DFT results

At the DFT (PBEsol) level, Al3Pu in Pm-3m (remark: doubtful: the result may have an error that comes from the set-up or the analysis) shows a largest single-site spin moment (m_max) of 4.831 μ_B.

According to r2SCAN+SOC, CSi4 in I41/amd has a volume of 16 A^3/atom.

At the MS-B86bl level, Ga5N4Sb in R3m (+0.5% biaxial strain in the (0001) plane) shows a density of electronic states g(E) within roughly 0.2 eV on either side of the Fermi level of 0.132 states/eV per atom.

According to optB88-vdW+U, PbNi2Br6 in P-31m (remark: doubtful) has a me* of 2.06 mₑ.

According to PBEsol+U, PbNiK2O4 in P2/m (spins ferromagnetic) has a largest single-site spin moment (m_max) of 1.695 μ_B.

According to optPBE-vdW, niobium disulfide (NbS2) in Pa-3 has a volume of 19 A^3/atom.

At the CHGNet 0.3.0 (machine-learned potential) level, FeN in I4/mmm shows a volume of 8 A^3/atom. When FeN (F-43m) is measured, the volume is 9.99 Å³/atom (diffraction).

According to LAK, BiAuCa in P63mc (+3% biaxial strain in the (0001) plane) has a volume of 30 A^3/atom. In experiments on unstrained BiAuCa (F-43m), the volume is 26.80 Å³/atom (diffraction).

At the r2SCAN meta-GGA level, Mo2Co4NbTa in P-4m2 shows a density of 10.91 g/cc, a mean nearest-neighbour (NN) spacing of 2.580 angstrom, an a-axis lattice constant of 4.229 angstrom, a cell length c of 5.969 angstrom and a mean Co-site bond distance (CN = 8) of 2.588 angstrom.

At the DFT (PBEsol) level, Co4HfSc3 in Pmmm (+0.75% biaxial strain in the (001) plane) shows a density of electronic states g(E) within roughly 0.2 eV on either side of the Fermi level of 0.514 states/eV per atom, a degree of spin polarisation around EF of 33.65 %, a largest single-site spin moment (m_max) of 0.498 μ_B, a strain energy Es of 0.993 meV/atom and an average in-plane normal stress (+ tensile, − compressive) of 1.749 GPa.

According to HSE06 hybrid DFT, PdRhO2 delafossite (-2.4% uniaxial strain along [0001]) has a density of electronic states g(E) within roughly 0.2 eV on either side of the Fermi level of 0.090 states/eV per atom.

According to r2SCAN+rVV10, Sn2SiPTe2 in P-4m2 (on the lattice of Ti2SiPTe2) has a mean nearest-neighbour (NN) spacing of 2.744 angstrom and a mean Sn-site bond distance (CN = 8) of 2.872 angstrom.

At the r2SCAN meta-GGA level, GaAlNa4F10 in C2/m (remark: doubtful: two programs disagree under PBEsol) shows a d_min(Ga–first shell) of 1.889 angstrom and a distance from Ga to its farthest first-shell neighbor of 1.904 angstrom.

At the DFT-LDA level, NbHf3C2Si2 in P-6m2 shows a 589 nm reflectivity of 51.03 %, an index of refraction at 589 nm of 3.447, an imaginary part of the refractive index at 589 nm of 2.895, an index of refraction at 193 nm of 1.894 and an imaginary part of the refractive index at 193 nm of 2.405.

At the DFT (PBEsol) level, ZnMgSSe in P63mc shows an onset energy of strong light absorption (abs. coeff. 10/μm) of 3.191 eV, a 589 nm reflectivity of 22.01 %, an index of refraction at 589 nm of 2.757, an imaginary part of the refractive index at 589 nm of 0.159, an index of refraction at 193 nm of 2.144 and an imaginary part of the refractive index at 193 nm of 2.062.

According to DFT (PBEsol), LuKTe2 in P63/mmc has a formation enthalpy of -1.3 eV per atom.

According to r2SCAN meta-GGA, Ni7PtCuMn3 in Pmmm (remark: doubtful: it includes the strain energy of another functional's geometry) has a formation enthalpy of -0.2 eV per atom.

According to SevenNet-0 (machine-learned potential), Ag2BaGeSSe3 in Cm (remark: without LO-TO splitting) has a highest Γ-point phonon frequency of 325 cm^-1.

According to DFT-LDA, Ru3Pt in Imm2 has a calculated VBM–CBM gap of 0.0 eV.

According to LDA (VWN), 1T-vanadium ditelluride (spins ferromagnetic) has a calculated VBM–CBM gap of 0.0 eV.

At the r2SCAN meta-GGA level, Sc2Pb2O5 in C2/m (remark: doubtful) shows a mh* (harmonic average over directions) of 1.432 mₑ.

At the MACE-MPA-0 (machine-learned potential) level, CuNi2Co2 in R3m shows a formation enthalpy of 0.0 eV per atom.

At the TPSSh level, C42H24N16Te2 in P-1 (remark: doubtful: the gap is so narrow that the bands may be crossed or inverted) shows a calculated direct band gap of 0.143 eV.

According to HLE17, Pd2Rb3CsH8 in P-4 (at 1 GPa) has a calculated VBM–CBM gap of 3.6 eV.

At the PBEsol+DMFT level, VBiO3 in Pm-3m (on the lattice of AlBiO3) shows a largest long-lived d-shell local moment in the paramagnetic state of 1.405 μ_B, a largest equal-time local magnetic moment of any d shell of 1.975 μ_B and a quasiparticle mass enhancement of 3.298.

At the r2SCAN meta-GGA level, Ag3Nb in P4/nmm (-0.5% uniaxial strain along [001]) shows an a-axis lattice constant of 2.833 angstrom, a cell length c of 17.32 angstrom, a density of 9.948 g/cc, a mean nearest-neighbour (NN) spacing of 2.833 angstrom, a d_min(Nb–first shell) of 2.833 angstrom and a distance from Nb to its farthest first-shell neighbor of 3.025 angstrom.

According to PBEsol+DMFT, Ti5Co4Nb in P4/mmm (at 3 GPa) has a largest long-lived d-shell local moment in the paramagnetic state of 0.479 μ_B, a largest equal-time local magnetic moment of any d shell of 1.757 μ_B and a quasiparticle mass enhancement of 1.560.

According to AM05, rutile vanadium dioxide (+1.12% shear strain between [110] and [001]) has a total magnetic moment per atom of 0.3 Bohr magnetons per atom.

According to TM, Cu2Ru3Ba in P6/mmm has a formation enthalpy of 0.4 eV per atom.

At the DFT (PBEsol) level, Ni2SmSb2 in I4/mmm (remark: not the ground state) shows a volume of 20 A^3/atom.

At the PET-MAD-S 1.6 (machine-learned potential) level, orthorhombic inverse perovskite Ca3SiO in Pnma (+1% biaxial strain in the (010) plane) shows a volume of 21 A^3/atom. In experiments on unstrained Ca3SiO (Pnma), the volume is 20.98 Å³/atom (diffraction).

At the r2SCAN meta-GGA level, MgRh4CoGa2 in P4/mmm (remark: doubtful: the run may have ended in a false, metastable or unconverged electronic or spin state) shows a density of electronic states g(E) within roughly 0.2 eV on either side of the Fermi level of 0.329 states/eV per atom, a degree of spin polarisation around EF of -25.08 % and a largest single-site spin moment (m_max) of 2.288 μ_B.